crystal, symmetry, system, measured, method, remark, mean atomic volume [Å^3/atom]
trigonal Co2AlGe2, P-3m1, -1% (0001) biaxial strain, -, PET-OMat-S (machine-learned potential), -, 13
BiGaO3, Pmc21, -, -, r²SCAN, -, 13
rhombohedral Pb3Cd2S5, R-3m, -, -, r²SCAN, -, 24
orthorhombic ScRhZnAu, Pmmm, -, -, r²SCAN+SOC, -, 16
orthorhombic Nb2Pd, Fmmm, -0.5% (100) biaxial strain, -, PET-MAD-S 1.6 (machine-learned potential), -, 17
rhombohedral Sr2Au3Ge, R-3m, -1.5% (0001) biaxial strain, -, MACE-MPA-0 (machine-learned potential), -, 23
orthorhombic Hg4Se2STe, Amm2, -, -, LDA, -, 29
shcherbinaite (V2O5), -, -1.5% (100) biaxial strain, unstrained V2O5 (Pmmn): volume 12.65 Å³/atom (diffraction), PBEsol, -, 12
orthorhombic Ca3YLu2Ir6, Cmmm, -, -, PBEsol, -, 19
tetragonal Ir2MgAl, P4/mmm, -, -, PET-OMat-S (machine-learned potential), -, 14
tetragonal MoPd4, I4/m, +3% (001) biaxial strain, -, r²SCAN-L, -, 15
monoclinic MgGa2GeN4, Pm, -, -, PBEsol, -, 12
monoclinic Ba3Mg2As4, C2/m, -, -, r²SCAN+SOC, -, 30
hexagonal CsScS2, P6_3/mmc, -, -, TM, -, 25
triclinic VMoNi10, P-1, -, -, HISS, -, 11
tetragonal WNi6Zn, P4/mmm, -1% (001) biaxial strain, -, r²SCAN, -, 11
Ta3Cr2MoCo3Pt3, P-1, -, -, PBEsol, -, 14
Hf2VRu, P4/mmm, -, -, SevenNet-l3i5 (machine-learned potential), not the ground state, 17
BaAuAl6, P4/mmm, -, -, PBEsol, -, 21
NbRu3, R-3m, -, -, r²SCAN, -, 15
monoclinic V4Se4Br3Cl, Cm, -, -, r²SCAN+D3(BJ), -, 23
MgCd2Se3, P3m1, -, -, r²SCAN, -, 28
ilmenite-type ZnTiO3, -, uniaxial [0001] strain of +1.5%, -, PET-OMat-S+D3(BJ) (machine-learned potential), -, 11
orthorhombic Sr2Ru2NiIrAs4, C222, -3.6% (010) biaxial strain, -, LDA, -, 18